| crystal | symmetry | method | result | experiment |
|---|---|---|---|---|
| Pt3LaSi (110) surface | P4mm, #99 | DFT-r2SCAN | vacuum work function 3.79 eV | - |
| rocksaline MoMgN2 | - | r2SCAN, at 300 K with vibrations | equilibrium volume at room temperature (r2SCAN + phonons) 9.74 Å3/atom | volume = 9.68 Å³/atom (298 K, diffraction) |